DFT results

With r2SCAN, we obtain for Ge2Ga2O5 in P-3m1 a harmonic mean of the directional hole effective masses of 1.117 m₀.
Calculations on HfTaTiVSi8 in Cm (+2% uniaxial strain along [010]) with PBEsol yield a longest Si–neighbour distance in the first coordination sphere of 2.871 angstrom and a mean transverse strain ε_trans of -0.641 %.
With PBE, we obtain for Si2GeO6 in C2 (-1.5% biaxial strain in the (001) plane) a cell parameter a of 8.671 angstrom, a cell length b of 4.923 angstrom, a cell parameter along the c axis of 5.605 angstrom, a ρ of 3.120 g/cm^3, an average nearest-neighbor distance of 1.645 angstrom and a minimum distance from Si to its nearest neighbors of 1.627 angstrom.
Calculations on a sheet of ZrSe2 (+1.5% uniaxial strain in its plane, at right angles to a shortest lattice vector) with r2SCAN yield an ionization potential (IP) of 5.86 eV.
Calculations on ordered Hf0.5Ti0.5Ge in Amm2 with PBE yield a calculated VBM–CBM gap of 0.00 eV.
With PBE0@PBE, we obtain for Sr2HgMoO6 in Fm-3m (at 7.5 GPa) a calculated VBM–CBM gap of 4.12 eV.
Calculations on BaTiO3 in Amm2 (-1.5% uniaxial strain along [001]) with GW (G0W0 from PBEsol) yield a calculated VBM–CBM gap of 3.66 eV. Measurements on unstrained BaTiO3 (tetragonal, P4mm) find a band gap of 3.2 eV (approximate).
Calculations on MnFe2PdNi8 in P4mm (+1.5% uniaxial strain along [001], other dimensions held) with PBE yield a density of states within about 0.4 eV of the Fermi energy of 0.870 states/eV per atom, a spin polarization near the Fermi level of -44.38 %, a max. atomic spin moment m_s of 3.385 μ_B, an E_strain of 2.063 meV per atom and a stress along the uniaxial loading direction (positive for tension) of 3.718 GPa.
With r2SCAN, we obtain for CdSnZnO3 in P4mm (on the lattice of MgSnZnO3) (remark: doubtful) a density of states within about 0.4 eV of the Fermi energy of 0.101 states/eV per atom.
Calculations on ordered Ge0.5Sn2.5N4 in Pm (+4.5% shear strain between [001] and [010]) with PBE yield an E_strain of 3.101 meV per atom and a shear stress component of 1.353 GPa.
With PBE, we obtain for clinoenstatite-type MgGeO3 (at 1.5 GPa) a longest Mg–neighbour distance in the first coordination sphere of 2.211 angstrom and a relative change in volume ΔV/V_0 of -1.330 %.
With MACE-MPA-0 (machine-learned potential), we obtain for CsCl-type TiRu (+2.4% biaxial strain in the (111) plane) a V/N of 14.9 Å3/atom. As measured, unstrained TiRu (Pm-3m) has a volume of 14.42 Å³/atom (diffraction).
Calculations on LiFePO4 in R-3 (+4.5% biaxial strain in the (0001) plane, other dimensions held) with PBE (remark: not the ground state) yield a max. atomic spin moment m_s of 3.369 μ_B, an E_strain of 28.21 meV per atom and an avg. in-plane stress (+ = tension) of 7.863 GPa. Experimentally, unstrained LiFePO4 (olivine, orthorhombic, Pnma) has an ordered moment of 4.09 μB (for Fe, quoted from earlier work).
With MACE-MPA-0 (machine-learned potential), we obtain for MnFe2Co in R-3m (+2% uniaxial strain along [11-20]) an E_strain of 0.481 meV per atom and a stress along the uniaxial loading direction (positive for tension) of 0.668 GPa.
Calculations on Rb5Cl3Br2 in Immm (+1% biaxial strain in the (001) plane) with PBEsol yield a V/N of 37.3 Å3/atom.
With PBEsol, we obtain for NbV2Si6 in C222 (at 4 GPa) a density of states within about 0.2 eV of the Fermi energy of 0.484 states/eV per atom.
With PBEsol, we obtain for YGaO3 in C2/m (remark: without LO-TO splitting) a highest optical phonon frequency at Γ of 699 cm-1.
Calculations on Nb2W5 in C2/m (-1.5% biaxial strain in the (010) plane) with PBEsol yield a V/N of 15.9 Å3/atom.
Calculations on Hg5Se2Te3 in R3m with PET-MAD-S 1.6 (machine-learned potential) yield a V/N of 33.2 Å3/atom.
With PBE, we obtain for TiWO5 in Amm2 (remark: doubtful) a density of states within about 0.2 eV of the Fermi energy of 0.081 states/eV per atom.
With vdW-DF-C09, we obtain for alpha-LiSiNO an effective mass of electrons of 0.48 m₀.
Calculations on LaLuO3 in P3m1 (+1.6% uniaxial strain along [0001]) with GW (G0W0 from PBE) (remark: doubtful) yield a calculated VBM–CBM gap of 5.28 eV. When LaLuO3 (Pnma) is measured, the optical gap is 5.6 eV (at an unstated temperature, on a single crystal).
Calculations on PbSe in Cmcm (at 2 GPa) with rev-vdW-DF2 (remark: doubtful: the k-points may have missed a band edge, or a crossing of bands) yield a calculated lowest direct band-gap energy E_dir of 0.665 eV. Experiment gives PbSe (rocksalt, Fm-3m) at ambient pressure a smallest direct gap of 0.29 eV (300 K, direct).
Calculations on NbTi2W3N6 in P3m1 with PBEsol yield a formation energy from the elements of -1.00 eV/atom.